Task: estimate the r2SCAN result for trigonal Cu$_2$SnBi intermetallic [P-3m1, No. 164] (P-3m1 ordered phase, 25% dissimilar pairs).
Answer: volume per atom 20 A^3/atom

Q: What does rVV10 give for C2H6Zn [P21/c]?
A: The volume per atom is 10 A^3/atom.

Task: estimate the SevenNet-0 (machine-learned potential) result for tetragonal barium iridium oxide (Ba$_2$IrO$_4$) [P4/mmm, No. 123].
Answer: volume per atom 20 A^3/atom

Q: What does r2SCAN give for monoclinic Ca$_2$Cd$_3$Cu$_2$ intermetallic [C2/m, No. 12]?
A: The volume per atom is 22 A^3/atom.

Q: What does HSE06 give for T′-phase La$_2$CuO$_4$?
A: The volume per atom is 14 A^3/atom.
Measurements on La2CuO4 (Cmce) find a volume of 13.58 Å³/atom (diffraction).

Task: estimate the SCAN+rVV10 result for orthorhombic In$_2$Au$_4$SbBi [Fmmm, No. 69] (remark: doubtful: it relaxed to a cell whose proportions differ from the given one's by over 8%).
Answer: volume per atom 23 A^3/atom

Q: What does OFR2 give for orthorhombic ScAuSn intermetallic [Pnma, No. 62]?
A: The volume per atom is 21 A^3/atom.
As measured, ScAuSn (F-43m) has a volume of 22.04 Å³/atom (diffraction).

Q: What does HSE06 give for monoclinic cesium copper arsenide (CsCuAs) [C2/m, No. 12]?
A: The volume per atom is 32 A^3/atom.